Simulation summary

lutetium yttrium oxide LuYO₄ [Cm] by r2SCAN → unit-cell parameter a 6.770 Å, lattice parameter b 3.650 Å, c-axis lattice parameter 6.102 Å, ρ 7.262 g/cm³, ⟨dNN⟩ 1.974 Å, angle between the a and c axes of the conventional cell 96.04 degrees
Hf-Ti-Al compound Hf₂TiAl [P4/mmm] by rev-vdW-DF2 (remark: without LO-TO splitting) → highest optical phonon frequency at Γ 283 cm-1
karelianite (V₂O₃), -3% (10-10) biaxial strain by HSE06 (remark: doubtful) → calculated electronic band gap 1.2 eV; vs observed: unstrained V2O3 (C2/c): band gap = 0.6 eV (at an unstated temperature)
Hf-In compound HfIn₆ [Fm-3m] by PBEsol → wavenumber of the lowest-lying optical phonon at the Brillouin zone centre (negative if imaginary) 13.91 cm-1, dimensionless electron–phonon coupling λel-ph 0.854, electron MFP at 300 K 4.845 nm
Mg-Rh-Au compound Mg₂RhAu₄ [I4/mmm] by TM → mean density of states in a window of roughly ±0.2 eV centred on EF 0.339 states/eV per atom
HfGeO₄ [I4₁/amd] by HSE06 → calculated electronic band gap 6.3 eV
Ba₂AuO₂Cl [R-3m] by MACE-MPA-0 (machine-learned potential) → ΔEf -2.2 eV/atom
Sr₄AsBiO [I4mm] by PBEsol → shear modulus (VRH average) 28.33 GPa, Young's modulus (Voigt–Reuss–Hill average) 69.67 GPa, elastic stiffness constant C11 87.24 GPa, elastic stiffness constant C12 25.65 GPa, elastic stiffness constant C13 22.28 GPa
Sn₄Zn₂S₃Se₃ [P3m1] by r2SCAN (remark: without LO-TO splitting) → highest optical phonon frequency at Γ 330 cm-1
lanthanum yttrium lithium sulfide La₂Y₃LiS₈ [P1] by r2SCAN+SOC → ΔEf -2.3 eV/atom
magnesium zinc sulfide Mg₂Zn₅S₇ [R3m] by PBEsol → directionally averaged long-wavelength refractive index 2.335, birefringence (ne − no) -0.021
Ga₄P₂AsSb [I-42m] by revM11 → calculated electronic band gap 5.4 eV
zinc mercury sulfide ZnHgS₂ [I-42d] by PBEsol → average volume per atom 22 Å3/atom
Ta-Ru compound Ta₂Ru₃ [I4/mmm] by PBEsol → ΔEf -0.2 eV/atom
RbGeP [R3m] by OFR2 → ΔEf -0.3 eV/atom
Nb₄CSb₂P [P-3m1] by PET-OMat-S (machine-learned potential) → B0 148 GPa